Computed values

tungsten cobalt boride W3CoB3 in Cmcm
functional: r²SCAN
cell parameter a: 3.168 Å
b: 8.411 Å
unit-cell edge length c: 10.73 Å
experimental value: a = 3.173, b = 8.422, c = 10.728 Å (on the paper's own axes)

Ba3Pd2Ga2 in Immm
functional: HSE06
electronic DOS in a window of about ±0.2 eV centered on the Fermi energy: 0.457 states/eV per atom

lanthanum gallium chloride La3Ga4Cl in I4/mcm, substitutional germanium impurity at the gallium site (GeGa), 1 of 16 replaced
functional: TM
electronic DOS in a window of about ±0.4 eV centered on the Fermi energy: 0.402 states/eV per atom

gallium phosphide GaP in P42/mnm, (100) facet, 13.3 Å thick layer
functional: HSE12s
ionisation energy: 5.90 eV
experimental value: GaP (F-43m): ionisation energy 5.65 eV ((100) face, cleaned and annealed surface, UV photoemission)

lead zirconium oxide PbZrO3 in R3c
functional: MN12-SX
theoretical band-gap energy: 4.35 eV

Au2AgZn in P4/mmm, (110) surface, 6.3 Å film
functional: PBEsol
workfunction: 4.73 eV

Fe13Sn3 in Pm-3m
functional: SCAN+rVV10
theoretical band-gap energy: 0.00 eV

ordered Sn0.0625Ge0.75Si0.1875 in P3m1, neutral germanium vacancy (VGe) (site 5 of 12), cell size N_atoms = 64
functional: HSE06
remark: doubtful: the moment doesn't fit the electron count, so bands are partly filled on this k-mesh
theoretical HOMO-LUMO energy gap ΔEHL: 0.000 eV
total spin magnetic moment of the cell: 1.5 μ_B
largest atomic spin magnetic moment: 0.246 μ_B